Computed values

- ordered Sr0.5Ca1.5Pb (space group I-42d, No. 122): r2SCAN ΔHf -0.69 eV/atom
- Sn4RuMg (space group I4/mcm, No. 140): r²SCAN+rVV10 density ρ 7.77 g/cm^3, energy relative to competing phases -32 meV/atom, atomization energy per atom 3.94 eV/atom, DOS(EF) 0.22 per eV per atom
- NiMnAs (space group Pnma, No. 62): PBE magnetic moment per atom 0.00 Bohr magnetons per atom
- Pt3Gd (space group Pm-3m, No. 221): PBE maximum local magnetic moment 6.94 μB, saturation magnetization 0.00 T, magnitude of the spin polarization at the Fermi level 0.0 %, E(lowest non-FM order) − E(FM) -4 meV per magnetic atom
- UNi2 (space group Fd-3m): r2SCAN maximum local magnetic moment 1.69 μB, saturation magnetization 0.00 T, magnitude of the spin polarization at the Fermi level 0.0 %, E(lowest non-FM order) − E(FM) -31 meV per magnetic atom; vs measured: UNi2 (Laves phase, P63/mmc): saturation moment per atom 0.0433 μB (5 K, from approach to saturation fit)
- SnLiN (space group P63mc, No. 186): rev-vdW-DF2 density ρ 5.08 g/cm^3, energy relative to competing phases 29 meV/atom
- Cu2Mg3O4Cl2 (space group I4/mmm): r2SCAN V/N 13.5 Å³/atom
- Al2Te2Se (space group Imm2, No. 44): HSEsol ΔHf -0.68 eV/atom
- LuNa3Sb2 (space group I-42d, No. 122): HSE06 calculated Eg (direct) 2.27 eV
- V4MgO5 (space group R3m, No. 160): r²SCAN+U ΔHf -2.26 eV/atom
- GeI3 (space group R-3): HSE06 calculated band gap 0.20 eV
- Cd2PtLa (space group Cmcm, No. 63): r2SCAN calculated band gap 0.00 eV
- TlAuSe (space group Cmcm): HSE06 calculated band gap 0.96 eV
- ordered K2SbBr1.5Cl4.5 (space group P1, No. 1): HSEsol V/N 30.4 Å³/atom
- MnB (space group Cmcm, No. 63): PBE ΔHf -0.48 eV/atom; vs measured: MnB (orthorhombic, Pnma): formation enthalpy -75.3 kJ/mol (298.15 K)
- Mg3CdZnTe5 (space group R3m): r2SCAN ΔHf -0.85 eV/atom
- CaBeO2 (space group I-42d): HSE06 calculated band gap 6.74 eV
- Cd(OH)2·4H2O (space group C2): r²SCAN+rVV10 density ρ 2.66 g/cm^3, energy relative to competing phases 33 meV/atom, atomization energy per atom 3.53 eV/atom
- Pd6GdK (space group P4/mmm, No. 123): r2SCAN magnetic moment per atom 0.00 Bohr magnetons per atom
- CaCO3 (space group P3221, No. 154): HSE06 V/N 12.2 Å³/atom; vs measured: CaCO3 (R-3c): volume 12.27 Å³/atom (diffraction)
- NiN2H6Cl2 (space group Imm2, No. 44): r²SCAN+rVV10 ΔHf -0.65 eV/atom
- Co9MoTi2 (space group R3m, No. 160): r2SCAN V/N 11.5 Å³/atom
- CoNiLiF6 (space group P42nm, No. 102): r²SCAN+U largest altermagnetic splitting between spin-up and spin-down bands 0.18 eV, mean altermagnetic spin-splitting energy ⟨ΔE⟩ 0.029 eV, E(lowest non-altermagnetic order) − E(lowest altermagnetic order) 2.8 meV per magnetic atom
- Mn4BaO8 (space group I4/m, No. 87): r2SCAN density ρ 5.68 g/cm^3, atomization energy per atom 5.13 eV/atom, DOS(EF) 0.20 per eV per atom; vs measured: Mn4BaO8 (hollandite): density 4.9 g/cm³
- GaBaSiH (space group P-3m1, No. 164): r2SCAN high-frequency dielectric constant ε∞ (r2SCAN) 21.47
- CsYb2Br5 (space group I4/mcm), gap: own, wavelength: 589, thickness: 500: r²SCAN+rVV10 calculated absorption onset offset E_onset − Eg 0.09 eV, calculated Kane energy EP of the lowest direct interband transition 0.08 eV, polarization anisotropy of the absorption onset 0.33 eV, optical absorption coefficient α at 589 nm 1.34 per μm, photovoltaic efficiency limit for an absorber thickness of 500 nm 28.2 %, refractive index at a wavelength of 589 nm 2.03
- LuOBr (space group P4/nmm): HSE06+D3 ΔHf -3.08 eV/atom
- CaMn2Br6 (space group Pnnm): r²SCAN+U+rVV10 ΔHf -1.57 eV/atom
- TlCu2PtO4 (space group I4/mmm): r²SCAN+rVV10 calculated band gap 0.00 eV
- MgSe (space group P42/mnm): GW (G0W0 from HSE06) calculated band gap 4.78 eV; vs measured: MgSe (zincblende, F-43m): band gap 4.0 eV
- CrSeBr (space group F-43m): PBE V/N 24.6 Å³/atom
- Rb2S3 (space group Cmc21): r²SCAN+rVV10 density ρ 3.01 g/cm^3, energy relative to competing phases -43 meV/atom, atomization energy per atom 3.15 eV/atom; vs measured: density 2.68 g/cm³